First-principles data

Task: estimate the HSE06 result for CdCl2-type NiI2 (space group R-3m).
Answer: μ_spin(Ni) 1.55 μ_B
Measurements on NiI2 (R-3m) find an ordered moment of 1.6 μB (for Ni, at 4.2 K).

Task: estimate the r²SCANh result for CsSbS2 (space group P21/c) (on the r2SCAN+rVV10 structure).
Answer: theoretical E_g (direct) 2.87 eV

Task: estimate the r²SCANh result for BaNd2CuO5 (space group P4/mbm, tetragonal).
Answer: formation enthalpy -2.90 eV/atom

Q: What does BLYP give for Ca2AlTaO6 (space group P2_1/c, monoclinic)?
A: The formation enthalpy is -3.22 eV/atom.